Calculated properties

| Formula | Space group | System | Theory | Remark | Net magnetic moment [μB/atom] | experiment |
|---|---|---|---|---|---|---|
| rhombohedral LiMn<sub>3</sub>Fe<sub>2</sub>O<sub>8</sub> | R3m, no. 160 | - | GGA-PBEsol | - | 0.86 | - |
| CrMn2Se3 | C2/m | - | GGA-PBE | - | 0.16 | - |
| rhombohedral chromium tribromide | - | - | optB86b-vdW | - | 0.75 | saturation moment per atom = 0.75 μB (BiI3 type, saturation magnetization, easy axis c) |
| monoclinic Cr<sub>2</sub>TiS<sub>4</sub> | C2/m, no. 12 | -1% [001] uniaxial strain | GGA-PBEsol | - | 0.84 | - |
| rhombohedral Mn<sub>2</sub>Ni<sub>4</sub>CdGa | R-3m, no. 166 | lattice fixed to that of Mn<sub>2</sub>Ni<sub>4</sub>InGa | GGA-PBEsol | - | 1.04 | - |
| FeS | I-4m2 | - | HSE | - | 0.00 | - |
| bunsenite (nickel oxide) | - | - | LDA (VWN) | not the ground state | 0.00 | - |
| cubic CoNiSi | F-43m, no. 216 | lattice fixed to that of PtNiSi | GGA-PBE | - | 0.66 | - |
| L10 MnPd | - | +5.4% shear deformation between [100] and [001] | GGA-PBEsol | - | 0.00 | - |
| Li3MnFe2O6 | C2/m | - | r²SCAN | - | 0.00 | - |
| tetragonal LaMn<sub>2</sub>Ge<sub>2</sub> | I4/mmm, no. 139 | - | GGA-PBE | - | 0.81 | saturation moment per atom = 0.624 μB (single crystal, 10 K, SQUID magnetometry) |
| rhombohedral MnVO<sub>3</sub> | R-3, no. 148 | - | HSEsol | - | 0.80 | - |